Computed values

At the DFT-r2SCAN level, Td-IrNbTe4 in No. 31 (cell setting with a < b < c) (remark: without dispersion, so weakly bound layers or chains may lie too far apart) shows a lattice parameter a of 3.817 angstrom, a unit-cell edge length b of 12.658 angstrom and a c lattice constant of 13.890 angstrom. When IrNbTe4 (Pmn21) is measured, a = 3.79, b = 12.521, c = 13.143 Å (orthorhombic layered, single crystal, 300 K, single-crystal X-ray diffraction, on the paper's own axes).
At the r2SCAN+rVV10 level, one Bi atom on a free-standing trigonal-prismatic (1H) MoS2 monolayer missing one S atom from its upper face (where the adatom comes to rest from above, 2D periodic sheet model with 80 atoms) shows an E_HOMO vs. vacuum level on the side with the atom of -5.74 eV and an energy of the lowest unoccupied state referenced to the atom-side vacuum level of -5.43 eV.
According to DFT (LDA), perovskite BaTiO3 ((111) film clamped to the lattice of SrRuO3, space group R3m, pseudocubic axes a ≤ b ≤ c) (remark: the same calculation in r2SCAN+rVV10 missed its lab check; the cell is polar, so this may be a frozen ferroelectric's response; r2SCAN+rVV10 missed a lab check of how strain shifts anatase's soft mode) has a soft TO mode frequency for E ∥ a of 126 cm-1, a soft-mode wavenumber along b of 132 cm-1, a c-axis soft-mode frequency of 132 cm-1, a fractional soft-mode contribution to ε_ion along a of 0.89, a soft-mode dielectric strength normalised to the sum over all polar phonons (E ∥ b) of 0.52 and a soft-mode dielectric strength normalised to the sum over all polar phonons (E ∥ c) of 0.52.
According to HSE06 on r2SCAN geometries, Br-doped β-Ga2O3 (C2/m, 5.56% of O sites substituted, 3.2×10²¹ cm⁻³) (periodic array of neutral dopants, site beside 3 Ga (1 of them tetrahedral), at the undoped r2SCAN lattice, no spin-orbit coupling) (remark: this method missed its lab check; forms that distort the whole host were lower) has a computed carrier-induced bandgap shift at matched electron density (undoped host, uniform neutralising background) of -0.297 eV, an absorption-edge blueshift for the pristine host with as many added electrons and a uniform compensating background of 1.768 eV, an optical effective mass for the same electron doping modelled by a uniform neutralising background instead of dopants of 0.539 mₑ and an unscreened ωp of the jellium-compensated pristine host at equal electron concentration of 2.85 eV.
At the DLPNO-CCSD(T)/CBS//B3LYP-D4 plus ωB97M-V/SMD solvation level, the aqueous cleavage of the Si-P bond of SiH2(OH)-PH2 (a cluster model of phosphorus-doped silicon) by OH⁻ (3 further explicit waters, etchant at 1 mol/L, associative path) (remark: this method missed its lab check) shows a free energy of the pre-reaction complex with respect to the isolated reactants at 25 °C of -15.9 kJ/mol, a Gibbs free energy change at 25 °C from the separated reactants to transition state 1 (Si-O bond-forming step) of 49.2 kJ/mol, a Gibbs energy change from the separated reactants to the first intermediate (adduct) at 25 °C of -0.3 kJ/mol, a free energy of the second transition state (Si–P bond breaking) relative to the isolated reactants at 25 °C of 3.4 kJ/mol, a ΔG(separated reactants → Int2) at 25 °C, with the bond cleaved and a new substituent on the central atom of -27.4 kJ/mol and a Gibbs free energy change at 25 °C from the isolated reactants to the third transition state (transfer of hydrogen) of -16.3 kJ/mol.
According to CCSD(T)//ωB97X-D3(BJ), the dipolar dissociation (DD) channel e⁻ + MoO2F2 → F⁻ + [MoO2F]⁺ + e⁻ (gas phase) (remark: not checked against measurements; some of this molecule's thresholds have a large triples correction) has a thermochemical threshold at 0 K of 11.77 eV.
At the transition-state theory on HSE06-D3(BJ)//r2SCAN+rVV10 level, the reaction Ru(acac)2(CO)2 → Ru(acac)2(CO)* + CO (Ru(acac)2(CO)2 = bis(acetylacetonato)dicarbonylruthenium) on a-SiO2 slab with 4.1 surface OH per nm² (1.45 nm² periodic slab, gas held at 10 Pa) (remark: r2SCAN+rVV10 missed its lab check on sticking probabilities; one patch of a glass that a learned potential made; the slab has a lower form; with estimated vibrations) shows a common logarithm of the forward reaction rate coefficient (per second, from the adsorbed state) at 250 °C of -5.3.
According to ωB97M(2)//PBE0-D3(BJ), the gas-phase reaction ZrCpI3 → ZrCpI2 + I (remark: not checked against measurements) has a bond dissociation enthalpy at 298 K of 316.5 kJ/mol.
According to rev-vdW-DF2, CH3C(CH2)(CH3)N* → CH3C(CH2)CH3* + N* on Mo(110) (remark: not checked against measurements) has a surface reaction energy ΔE, each adsorbate in its own cell of -0.36 eV.
According to DFT-HSE06, the fluorine-on-oxygen substitutional defect in amorphous indium-gallium-zinc oxide (In:Ga:Zn molar ratio of 3:1:2) (in place of an O atom that had two Zn neighbors at 1.93 and 1.94 Å and one In neighbor at 2.05 Å) (remark: a learned potential made the glass; not checked against measurements; one site in one model; in a larger cell the conduction band may take its electrons) has a (−1/+1) charge transition level below the CBM of -0.93 eV.
According to ωB97X-D3(BJ), gaseous CH2SiMe3⁺ (singlet, rearranged, cation of: trimethylsilylmethyl radical) has a zero-point energy of 3.791 eV.
At the PBEsol on HSE06 geometries level, the Zn_Ga defect in alpha-GaN (charge 0, spin 1/2, about Cs symmetry, nucleus: Ga with 4 N at 1.92 to 1.96 Å, 3.28 Å from the atom with the most spin) shows a ⁶⁹Ga nuclear quadrupole coupling eQV_zz/h of -7.63 MHz and a Voronoi spin population of the atom of 0.001 electrons.
At the DFT-HSE06 level, F_O-V_Ge in rutile GeO2 in No. 136 (charge-state-specific ground-state geometry) (remark: the supercell may bias an open shell's anisotropy; not checked against measurements) shows a thermodynamic transition level ε(-2/-3) relative to the valence band maximum at a hydrostatic volumetric strain of -1.5% of 1.804 eV, a thermodynamic transition level ε(-2/-3) relative to the valence band maximum at a hydrostatic volumetric strain of +1.5% of 1.737 eV, a defect level E(-2/-3) − Ev, (001) biaxial strain of -2% of 1.835 eV, a defect level E(-2/-3) − Ev, (001) biaxial strain of +2% of 1.715 eV, a CTL (-2/-3) from the valence band edge at -1% strain, [100] uniaxial loading, most favourable orientation of 1.798 eV and a CTL (-2/-3) from the valence band edge at +1% strain, [100] uniaxial loading, most favourable orientation of 1.778 eV.
At the transition-state theory on rev-vdW-DF2//r2SCAN+rVV10 level, the reaction [C2H3O2]* + HfI4 → I* + [C2H3O2]HfI3 at a full inhibitor layer of acetic acid (bound by AcOH + NH2* → C2H3O2* + NH3; 4.3 per nm²) on amorphous Si3N4 film surface with NH2 and NH site densities of 4.3 and 4.3 nm⁻², respectively (1.16 nm² periodic slab, gas held at 10 Pa) (remark: not checked against measurements; its edge-sharing tetrahedra may be unusually reactive; one patch of a glass that a learned potential made; the slab has a lower form; with estimated vibrations) shows a log₁₀ of the net reaction rate per surface site (s⁻¹) at 150 °C, side reactions ignored of -21.1, a log₁₀ of the net reaction rate per surface site (s⁻¹) at 250 °C, side reactions ignored of -17.5 and a log₁₀ of the net reaction rate per surface site (s⁻¹) at 350 °C, side reactions ignored of -15.1.
At the PBE0-D3(BJ)//ωB97X-D3(BJ) level, gaseous Zn(acac) (name: (acetylacetonato)zinc) (remark: not checked against measurements) shows a vertical ionization potential of 7.42 eV, an adiabatic IP of 6.82 eV, a vertical electron affinity of 0.73 eV, an adiabatic electron affinity Eea of 1.31 eV and an anion vertical detachment energy of 2.28 eV.
According to ωB97X-D3(BJ), gaseous Ru(C2Me2)(CO)4⁻ (doublet, in loosely held pieces, anion of: (2-butyne)tetracarbonylruthenium) has a minimum Ru-C distance of 1.883 angstrom.
According to B2GP-PLYP-D3(BJ)//ωB97X-D3(BJ), gaseous PH2(SiH3) (name: (silyl)phosphine) (remark: not checked against measurements; the ion is at best metastable) has an adiabatic electron affinity Eea of -0.68 eV and an anion vertical detachment energy of 0.58 eV.
At the LAK on r2SCAN geometries level, an H atom (neighbours In at 1.91 Å (which has 4 O), In at 1.95 Å (5 O); nearest O at 2.53 and 2.54 Å) at an O vacancy holding one H (charge +1; as H on metal; the missing O was bonded to 3 In and 1 Ga; nearest metals In at 1.9 Å, In at 2.1 Å, Ga at 2.4 Å, In at 2.4 Å and Ga at 3.3 Å) in amorphous InGaZnO4 (remark: such values missed their lab check, which had only other elements; a learned potential made the glass; includes a lasting rearrangement of the glass) shows a C_Q(²H) of 0.059 MHz and a η (EFG) of 0.22.
According to PBEsol on r2SCAN+rVV10 geometries, rock-salt MgO with 2 Be for Mg in 16 formula units (one quasi-random cell, (001) film clamped to the lattice of TiN, space group P1, pseudocubic axes a ≤ b) (remark: not checked against measurements) has a ⟨Z*aa⟩ of Be of 1.90 e, a mean beryllium dynamical effective charge along the b axis of 1.93 e, a mean Be Born charge Z* parallel to the c axis of 1.92 e, a ⟨Z*aa⟩ of Mg of 1.98 e, a mean magnesium dynamical effective charge along the b axis of 1.98 e and a mean Mg Born charge Z* parallel to the c axis of 1.96 e.
At the harmonic transition-state theory on RPBE//rev-vdW-DF2 level, the reaction CH2NCH2* → CH2NCH* + H* on Ni-terminated δ-Ni2Si(100) (axes b < a < c) shows a lg(k_fwd/s⁻¹) at 200 °C of 4.7, a lg(k_fwd/s⁻¹) at 300 °C of 6.2, a lg(k_fwd/s⁻¹) at 400 °C of 7.3 and a base-10 logarithm of the per-site reverse rate constant in s⁻¹ at 300 °C and unit coverages of 6.7.
At the ωB97X-D3(BJ) level, the gas-phase reaction MoOF4 + Si(NH2)4 → Mo(NHSi(NH2)3)(OH)F4 (second reactant: a molecular model of an amino group; surface modeled: silicon nitride) (remark: another of the model's groups binds in the highest saddle, which may lie too low) shows an entropy of the singlet transition state relative to the separated reactants at 298 K and 1 bar of -194.3 J/(mol K) and a ΔZPVE from the separated reactants to the singlet TS of 2.2 kJ/mol.
At the PBEsol (partly with r2SCAN force constants) + T-matrix level, V on C's site in 4H-SiC in P63mc (4H polytype, quasi-cubic (k) C site, neutral, 3 unpaired electrons, V relaxed off the site, like an interstitial beside a vacancy) (remark: not checked against measurements; leaves out scattering by the defect's spin or reorientation; from a small supercell, whose images affect the defect strongly) shows a phonon-scattering resonance frequency f_res of 5.0 THz.
According to CCSD(T)//PBE0-D3(BJ), the gas-phase reaction AlMe2(NMe2) → AlHMe2 + MeN=CH2 (remark: not checked against measurements; the saddle lies below the separated products) has a single-step barrier height in enthalpy at 298 K of 165.2 kJ/mol.
According to DFT-HSE06, S on Si's site next to interstitial Ni in diamond cubic Si in Fd-3m (net spin 0 μB at charge +2 and 1 μB at charge +1) (remark: such energies were too low in their lab check) has a vertical luminescence energy for conduction-band electron capture, initial defect charge +2 of 0.58 eV, an E_abs for electron photoemission to the conduction band from q = +1 (vertical) of 0.78 eV, a vertical emission energy for radiative hole capture at charge state +1 of 0.36 eV and a vertical valence-band-to-defect transition energy, initial charge +2 of 0.56 eV.